Ni2Cu3Al2In3 (space group Cm) was studied in hybrid DFT (HSE06), where its computed bandgap energy equals 0.0 eV.
Within DFT-PBEsol, the (110) surface of MgTiZn2 (space group Fm-3m) (6.7 Å film) is found to have a computed bandgap energy of 0.0 eV.
Cd$_2$AgInS$_4$ (space group Cm, monoclinic) was studied in HSEsol, where its computed bandgap energy equals 1.1 eV.
Within OFR2, Hg$_4$S$_3$Se (space group Pm, monoclinic) is found to have a computed bandgap energy of 0.0 eV.
Within DFT-PBEsol, a NpIr$_2$Si$_2$(100) slab (space group P4/nmm, tetragonal) (slab thickness = 6.1 Å) (remark: not the ground state) is found to have a computed bandgap energy of 0.0 eV.
a Ga$_2$Si$_2$O$_7$(110) slab (space group C2/m, monoclinic) (slab thickness = 14.5 Å) was studied in DFT (r2SCAN), where its computed bandgap energy equals 3.9 eV.
Within HSE06+D3(BJ), a 2D sheet of TaMoSe$_3$Te (space group Cm, monoclinic) (1-layer) is found to have a computed bandgap energy of 0.5 eV.
a Mo$_4$Cr(110) slab (space group I4/m, tetragonal) (slab thickness = 14.6 Å) was studied in hybrid DFT (HSE06), where its computed bandgap energy equals 0.0 eV.
Cs$_3$RbSr$_4$Sb$_4$ (space group I4mm, tetragonal) was studied in hybrid DFT (HSE06), where its computed bandgap energy equals 1.8 eV.
Within DFT (LDA), TiMn$_2$Pt$_3$ (space group Cmmm, orthorhombic) (remark: not the ground state) is found to have a computed bandgap energy of 0.0 eV.
a NaLuSe$_2$(11$\bar{2}$0) slab (space group R$\bar{3}$m, rhombohedral) (slab thickness = 4.0 Å) was studied in sX-LDA, where its computed bandgap energy equals 3.0 eV.
Within HSEsol, a 2D sheet of InSbS$_2$Se (space group P2$_1$/m, monoclinic) (2-layer) is found to have a computed bandgap energy of 2.0 eV.
Experiment gives GaTe (layered, C2/m) a band gap of 1.8 eV (0 K). GaTe (space group R-3m) was studied in HSE06+D3, where its computed bandgap energy equals 0.9 eV.
In experiments on bulk Sc2S3 (Fddd), the band gap is 2.8 eV. a scandium(III) sulfide(010) slab (space group Fddd, orthorhombic) (slab thickness = 5.1 Å) was studied in HISS, where its computed bandgap energy equals 3.2 eV.
As measured, PdSe2 (puckered pentagonal layered, Pbca) has an optical gap of 1.05 eV (few layers, film, 3 layers, 300 K, optical absorption). A 2D sheet of 1T-palladium diselenide (space group P$\bar{3}$m1, trigonal) (2-layer) was studied in r2SCAN+D3(BJ), where its computed bandgap energy equals 0.0 eV.
HfFe$_5$ (space group F$\bar{4}$3m, cubic) was studied in PBEsol+SOC, where its computed bandgap energy equals 0.0 eV.
Within HSE06+D3(BJ), a 2D sheet of TaPdNiTe$_3$ (space group P2$_1$/m, monoclinic) (1-layer) is found to have a computed bandgap energy of 0.0 eV.
Within HSE12+SOC, a MgScHfFe(110) slab (space group P4mm, tetragonal) (slab thickness = 10.8 Å) is found to have a computed bandgap energy of 0.0 eV.
Rb2MgIBr3 (space group C2/m) was studied in EV93, where its computed bandgap energy equals 3.8 eV.
Within hybrid DFT (HSE06), a CoNiSn$_4$(11$\bar{2}$0) slab (space group R$\bar{3}$m, rhombohedral) (slab thickness = 8.7 Å) is found to have a computed bandgap energy of 0.0 eV.
a Sc$_4$Pt$_2$AgZn(11$\bar{2}$0) slab (space group R$\bar{3}$m, rhombohedral) (slab thickness = 11.6 Å) was studied in hybrid DFT (HSE06), where its computed bandgap energy equals 0.0 eV.
Within HSEsol, the (100) surface of MgPb4Se5 (space group C2/m) (12.2 Å film) is found to have a computed bandgap energy of 1.5 eV.
a CuPtF$_6$(10$\bar{1}$0) slab (space group R$\bar{3}$, rhombohedral) (slab thickness = 5.8 Å) was studied in hybrid DFT (HSE06), where its computed bandgap energy equals 0.9 eV.
In$_2$GaAlAs$_4$ (space group Amm2, orthorhombic) was studied in GW (G₀W₀@PBE), where its computed bandgap energy equals 0.8 eV.
When bulk PbS (Fm-3m) is measured, the band gap is 0.41 eV (bulk). Within HSEsol, a lead sulfide(11$\bar{2}$0) slab (space group P6$_3$/mmc, hexagonal) (slab thickness = 4.1 Å) is found to have a computed bandgap energy of 2.0 eV.
Within DFT-PBEsol, the (001) surface of TiGa2 (space group I41/amd) (18.1 Å film) is found to have a computed bandgap energy of 0.0 eV.
a CaCo$_2$SiP(100) slab (space group I4mm, tetragonal) (slab thickness = 7.6 Å) was studied in hybrid DFT (HSE06), where its computed bandgap energy equals 0.0 eV.
Cu$_4$Zn$_2$Ge$_2$S$_4$Te$_3$Se (space group P1, triclinic) was studied in hybrid DFT (HSE06), where its computed bandgap energy equals 1.1 eV.
When bulk ZnGeN2 (Pna21) is measured, the band gap is 3.2 eV. Within hybrid DFT (HSE06), a zinc germanium nitride(11$\bar{2}$0) slab (space group R3m, rhombohedral) (slab thickness = 4.8 Å) is found to have a computed bandgap energy of 1.6 eV.
Within hybrid DFT (HSE06), a LuB$_2$C(100) slab (space group Pbam, orthorhombic) (slab thickness = 13.3 Å) is found to have a computed bandgap energy of 0.0 eV.
an YAlSi$_2$(10$\bar{1}$1) slab (space group P$\bar{3}$m1, trigonal) (slab thickness = 10.1 Å) was studied in DFT-PBEsol, where its computed bandgap energy equals 0.0 eV.
Within hybrid DFT (HSE06), a GaAl$_4$P$_4$As(100) slab (space group Imm2, orthorhombic) (slab thickness = 7.8 Å) is found to have a computed bandgap energy of 2.1 eV.